| formula | symmetry | system | measured | functional | remark | result |
|---|---|---|---|---|---|---|
| NbZr2HfSe8 | No. 139 | - | - | AM05 | - | density of states N(E) averaged over approximately EF ± 0.4 eV 0.762 states/eV per atom |
| TiSiO4 | No. 47 | -3% biaxial strain parallel to (001) | - | PET-OMat-S (machine-learned potential) | - | volume 9.0 Å³/atom |
| PbS | I4/mmm | - | PbS (Fm-3m): volume = 25.98 Å³/atom (200 K, diffraction) | DFT-LDA | - | volume 25.3 Å³/atom |
| CuNiCoZr | No. 47 | - | - | DFT (r2SCAN) | - | volume 13.1 Å³/atom |
| Ni3Rh4 | No. 8 | - | - | DFT (r2SCAN) | - | computed E_gap 0.00 eV |
| cubic ZnS | - | - | band gap = 3.68 eV (zincblende, 300 K) | DFT (PBEsol) | - | computed E_gap 2.09 eV |
| Na4C4P3N | Fmm2 | C2 order | - | CAM-B3LYP | doubtful: it includes the strain energy of another functional's geometry | relative energy vs. Fmm2 ordering -8.047 meV/atom |
| GaTlCr4 | No. 129 | - | - | r²SCAN+rVV10 | doubtful | spin polarisation near the Fermi level -1.59 %; maximum local spin moment 3.237 μ_B |
| Hf2SiPTe2 | No. 115 | - | - | LAK | - | density of states N(E) averaged over approximately EF ± 0.2 eV 0.189 states/eV per atom |
| ZnCd4STeSe3 | No. 5 | uniaxially strained by +2.4% along [010], zero transverse strain | - | PET-OMAD-S (machine-learned potential) | - | strain energy 3.085 meV/atom; uniaxial stress (tension positive) 1.504 GPa |
| Sn3TaSe8 | No. 10 | - | - | rev-vdW-DF2 | - | volume 25.6 Å³/atom |
| Ba4Ge | I4/m | - | - | PET-OMAD-S (machine-learned potential) | - | volume 47.6 Å³/atom |
| NbTi3C3 | No. 63 | - | - | MACE-MPA-0 (machine-learned potential) | - | G_Hill 140.3 GPa; Young's modulus (Voigt–Reuss–Hill average) 353.0 GPa; polycrystalline Poisson's ratio ν (Hill average) 0.258; polycrystalline longitudinal sound velocity 8.823 km s⁻¹; vt (polycrystal) 5.036 km s⁻¹; θD from the mean sound velocity 734.1 K |
| SnNi5 | No. 65 | +3% biaxial strain parallel to (001) | - | r²SCAN-L | doubtful: the average over energy may be far from the value at the Fermi level itself, and can even change the other way | density of states N(E) averaged over approximately EF ± 0.2 eV 1.412 states/eV per atom |
| CS2 | P42/mnm | at 1 GPa | - | TASK | - | computed smallest direct gap 3.557 eV |
| SnRh2U2 | No. 127 | +1.5% biaxial strain parallel to (001) | - | PET-OMat-S (machine-learned potential) | - | strain energy 3.172 meV/atom; mean in-plane stress (negative in compression) 1.722 GPa |
| NiPtAg4Cu10 | Pm | +3% uniaxial strain along [001] | - | DFT (PBEsol) | - | density of states N(E) averaged over approximately EF ± 0.4 eV 0.403 states/eV per atom; strain energy 6.530 meV/atom; uniaxial stress (tension positive) 5.369 GPa |
| CdZnCu2Pt4Sc8 | No. 10 | -0.8% biaxial strain parallel to (001) | - | HISS | - | density of states N(E) averaged over approximately EF ± 0.4 eV 0.425 states/eV per atom |
| Zn5Hg2S7 | No. 119 | - | - | HSE12s+SOC | - | average electron effective mass 0.21 m₀ |
| VTi2Si2 | No. 127 | - | - | DFT-LDA | - | density of states N(E) averaged over approximately EF ± 0.2 eV 0.564 states/eV per atom |
| pyrite-type PbO2 | Pa-3 | - | - | vdW-DF3-opt1 | - | polycrystalline longitudinal sound velocity 4.776 km s⁻¹; vt (polycrystal) 2.455 km s⁻¹; θD from the mean sound velocity 349.4 K |
| C26H16Se2 | No. 14 | - | - | rVV10 | - | E_f -0.03 eV per atom |
| Ga3AlS4Cl4 | No. 8 | - | - | G0W0+BSE | - | lowest direct exciton binding energy 0.770 eV; lowest dipole-allowed exciton energy 4.866 eV; RI at 589 nm (incl. excitons) 2.008 |
| ScMn3S4 | R-3m | - | - | AM05 | doubtful: it includes the strain energy of another functional's geometry | E_f -0.77 eV per atom |